Calculated properties

Q: What does PBEsol give for RhMgKCl₆ (space group P312)?
A: The atomic volume is 26.2 Å³/atom.

Q: What does vdW-DF2 give for PdV (space group Pm-3m)?
A: The atomic volume is 16.3 Å³/atom.

Task: estimate the LDA result for beta-GaS (space group P63/mmc) (started as P63/mmc).
Answer: atomic volume 20.7 Å³/atom
Experimentally, it has a volume of 21.57 Å³/atom (diffraction).

Q: What does r2SCAN give for Sn₅Ni₄Ge₃ (space group P-43m) (ε_[001] = +2.4%, uniaxial)?
A: The atomic volume is 18.5 Å³/atom.